First-principles data

B2Al3N3P2 (R3m) | PBEsol | computed band gap: 0.00 eV
AlYGaSn (Pmmm, orthorhombic) | MACE-MPA-0 (machine-learned potential) | shear modulus (Hill average): 30.23 GPa | Young's modulus (Hill average): 78.31 GPa | Poisson's ratio (Hill average): 0.295 | longitudinal speed of sound in a polycrystal: 4.240 km/s | transverse speed of sound in a polycrystal: 2.286 km/s | elastic Debye temperature: 271.8 K
Mo6PtAg (Pm-3, cubic) | LDA | volume: 15.0 Å³/atom
Na2InGaTe4 (I-4, tetragonal), pressurized to 8 GPa | HSEsol | computed smallest direct gap: 0.879 eV
Ti3MoC3N (R3m, rhombohedral) | rev-vdW-DF2 (remark: doubtful: it includes the strain energy of another functional's geometry) | energy of formation: -1.00 eV/atom
3R-AgInO2, -2.4% [1-100] uniaxial strain | PBEsol (remark: without LO-TO splitting) | top optical phonon: 604 cm-1; vs lab value: unstrained AgInO2 (3-layer polytype, R-3m): highest zone-centre phonon = 614 cm⁻¹ (powder, Raman)
HfZrO4 (Pmmn, orthorhombic) | PBEsol | lattice constant a: 3.576 Å | lattice constant b: 3.576 Å | lattice constant c: 10.34 Å | density: 8.381 g/cm³ | mean distance to the nearest neighbour: 2.067 Å | shortest distance from Hf to its first shell of neighbours: 2.064 Å
AuPS2 (Pm, monoclinic), +2% equibiaxial strain in (100), other strain components zero | PET-MAD-S 1.6+D3(BJ) (machine-learned potential) (remark: without LO-TO splitting) | top optical phonon: 552 cm-1